Computed values

Compound, Space group, System, Functional, Remark, Result, experiment
wolframite InNbO4, -, +0.5% uniaxial deformation along [010], DFT-PBEsol, -, theoretical lowest direct bandgap 3.381 eV, -
ScMnGe, Pnma, -, AM05, not the ground state, average volume per atom 16 Å³/atom, -
Sn6H16O4P2, P-1, +1.5% biaxial strain in the (100) plane, DFT-r2SCAN, -, hole effective mass (harmonic mean over directions) 1.361 m₀, -
Zr2V2B3, C2/m, -, DFT-r2SCAN, -, volumetric mass density 5.482 g/cm3; mean nearest-neighbour distance 2.184 Å; lattice constant a 10.87 Å; b-axis lattice constant 3.369 Å; lattice parameter c 5.442 Å; angle between the a and c axes of the conventional cell 105.7 degrees, -
I, I4/mmm, -, DFT-HSE06, doubtful, average vF 14.73 10⁵ m/s, -
Ir2Co3PtAl2, Pmmm, -1% biaxial strain in the (001) plane, PET-OMat-S (machine-learned potential), -, average volume per atom 13 Å³/atom, -
Au2Cu3, Fdd2, -, SOGGA, -, N(E) within ~0.2 eV of EF 0.334 states/eV per atom; ΔE relative to R-3m -45.79 meV/atom, -
CaZn2O3, P3m1, -, AM05, doubtful, hole effective mass (harmonic mean over directions) 1.166 m₀, -
C16H6S6, C2/c, 1 GPa, r²SCAN+D4, -, average volume per atom 12 Å³/atom, "C16H6S6 (C2/c) at ambient pressure: volume = 12.73 Å³/atom (160 K, diffraction)"
ZrPdSi, P-62m, -, DFT (LDA), -, average volume per atom 16 Å³/atom, -
Zr2N2O, I4/mmm, -, MS0, -, E_form -2.3 eV per atom, -
YZr3N4, P6_3/mmc, -, PET-OMAD-S (machine-learned potential), -, E_form -2.0 eV per atom, -